Calculated properties

compound & symmetry & case & theory & remark & result & lab value \\
\hline
w-boron nitride & - & (112̄0)-oriented surface, 3.8 Å film & DFT-LDA & - & ionization energy 6.4 eV & - \\
delafossite CuAlO2 & R-3m & Ge substituting for Al, 1 in 7 & PBEsol+D3(BJ) & doubtful: it includes the strain energy of another functional's geometry & substitution energy 5.3 eV & - \\
HfPtSe3Te & Pm & - & DFT-LDA & - & density of states within about 0.4 eV of the Fermi level 0.243 states/eV per atom & - \\
Ir5CoAl6 & Cmmm & neutral Al-on-Ir antisite (site 3 of 3), 36-atom cell & r2SCAN meta-GGA & - & density of states within about 0.4 eV of the Fermi level 0.230 states/eV per atom; spin polarisation near the Fermi level 28.83 %; net spin moment of the cell 2.79 μB; largest spin moment on one atom 1.222 μB & - \\
WMoP2Cl2 & P3m1 & neutral W vacancy, 24-atom cell & DFT-LDA & - & computed gap between filled and empty levels 0.166 eV & - \\
intermetallic LiGa₃ & Pm3̄m & (111)-oriented surface, 4.6 Å film & SCAN & - & work function 4.1 eV & - \\
intermetallic Ta₂W₂Mo & Cm & - & PET-OMat-S (machine-learned potential) & - & volume 17 Å³/atom & - \\
intermetallic MoCoNiCu & I4̄m2 & (100)-oriented surface, 5.4 Å film & DFT (PBE) & - & density of states within about 0.2 eV of the Fermi level 1.358 states/eV per atom & - \\
ordered Mg₀.₅Zn₀.₅Se & R3m & Ag atom occupying a Zn lattice site, 1 in 7 & r2SCAN meta-GGA & doubtful: the moment doesn't fit the electron count, so bands are partly filled on this k-mesh & net spin moment of the cell 0.795 μB; largest spin moment on one atom 0.113 μB & - \\
MgTe & F-43m & - & r2SCAN meta-GGA & - & volume 34 Å³/atom & MgTe (P63mc): volume = 32.42 Å³/atom (diffraction) \\
anhydrite (calcium sulfate) & Cmcm & (001)-oriented surface, 3.5 Å film & DFT-LDA & doubtful: it includes the strain energy of another functional's geometry & surface energy 0.5 J/m2 & - \\
barium titanium lead oxide Ba₂TiPbO₆ & P4mm & - & DFT (PBE) & - & elastic constant C44 64.95 GPa; Poisson's ratio (Hill average) 0.243; longitudinal speed of sound in a polycrystal 5.199 km/s; transverse speed of sound in a polycrystal 3.027 km/s; elastic Debye temperature 406.1 K & - \\
In3GaP4 & R3m & neutral In-on-P antisite (site 2 of 4), 32-atom cell, from the pure elements & PBEsol+D3 & doubtful: it includes the strain energy of another functional's geometry & defect formation energy 2.1 eV & - \\
LiMgPdSn-type VFeCoSi & - & (110)-oriented surface, 6.0 Å film & DFT (PBE) & - & density of states within about 0.2 eV of the Fermi level 0.820 states/eV per atom; spin polarisation near the Fermi level 1.95 %; largest spin moment on one atom 0.664 μB & - \\
titanium carbide Ti₄C₃ & C2/m & Pb atom occupying a Ti lattice site (site 1 of 2), under +3% of biaxial strain in the (10-10) plane, 6.25% Pb & DFT (PBEsol) & - & lattice constant a 5.969 Å; lattice constant b 3.623 Å; lattice constant c 8.532 Å; mean distance from the doped site to its 4 nearest neighbours 2.295 Å; change in volume per atom 2.443 % & - \\
hafnium tin selenide HfSnSe₄ & P3̄m1 & neutral vacancy on the Hf sublattice, 24-atom cell & HSE03 & doubtful: the moment doesn't fit the electron count, so bands are partly filled on this k-mesh & computed widest gap near the Fermi level 0.360 eV; computed gap between filled and empty levels 0.000 eV; net spin moment of the cell 1 μB; largest spin moment on one atom 0.112 μB & - \\
GeSb₂Se₂Te₂ & R3m & - & rVV10 & - & lattice constant a 4.226 Å; lattice constant c 40.34 Å & - \\
TaTiB2 & R-3m & (10-10) surface, 5.6 Å film & AM05 & - & work function 3.7 eV & - \\
SnGeSb₄Te₈ & Cm & two-dimensional (2D) nanosheet, 1 layer & r2SCAN meta-GGA & doubtful & electron affinity 4.7 eV & - \\
intermetallic Ni₃Sn₄ & C2/m & (110)-oriented surface, 3.9 Å film & DFT (PBE) & - & work function 4.3 eV & - \\
fluorite-type cobalt disilicide & Fm3̄m & neutral vacancy on the Si sublattice, 24-atom cell, Si-rich & DFT (PBEsol) & - & defect formation energy 2.8 eV & - \\
intermetallic La₂Rh₂Cd & P4/mbm & (100)-oriented surface, 11.4 Å film & DFT (PBEsol) & - & surface energy 1.1 J/m2 & - \\
titanium tantalum carbide TiTaC₂ & R3̄m & - & DFT (PBEsol) & - & density of states within about 0.2 eV of the Fermi level 0.292 states/eV per atom; mean Fermi velocity 6.787 10⁵ m/s & - \\
ordered Ta₀.₅Nb₀.₅C & R3̄m & N atom occupying a C lattice site, 1 in 14 & DFT (PBEsol) & - & lattice constant a 3.141 Å; lattice constant c 15.40 Å; mean distance from the doped site to its 6 nearest neighbours 2.271 Å; change in volume per atom -0.207 % & - \\
potassium sodium telluride KNaTe & Pnma & (001)-oriented surface, 9.2 Å film & r2SCAN meta-GGA & - & mean distance to the nearest neighbour 3.157 Å; distance between the film's outermost nuclei 7.902 Å; shortest distance between two atoms 2.988 Å & - \\
lead selenite (PbSeO₃) & P2₁/m & - & DFT (PBE) & - & computed smallest direct gap 2.820 eV & band gap = 3.17 eV \\
strontium cobalt arsenide SrCo₂As₂ & I4/mmm & (101)-oriented surface, 3.8 Å film & vdW-DF-cx & doubtful: it includes the strain energy of another functional's geometry & surface energy 1.3 J/m2 & - \\
Hf3Zr3N4O6 & Cm & - & r2SCAN meta-GGA & - & energy of formation -2.9 eV/atom & - \\
ordered Si₀.₅Ge₀.₂₅Sn₀.₂₅ & R3m & - & r2SCAN meta-GGA & - & density of states within about 0.4 eV of the Fermi level 0.064 states/eV per atom & - \\
Cr2AgTe4 & I41/amd & Li substituting for Ag, 1 in 4 & SevenNet-l3i5 (machine-learned potential) & - & substitution energy -1.4 eV & - \\
Cr3AlO4Cl4 & Amm2 & - & DFT-LDA & - & mean electron mass 1.41 m_e & - \\
ordered Al₀.₇₅Ga₀.₂₅N & Pm3̄m & neutral vacancy on the N sublattice (next to 4 Al and 2 Ga), 32-atom cell & DFT (PBEsol) & - & mean outward shift of the defect site's first shell of neighbours 0.004 Å; largest shift of a host atom 0.155 Å & - \\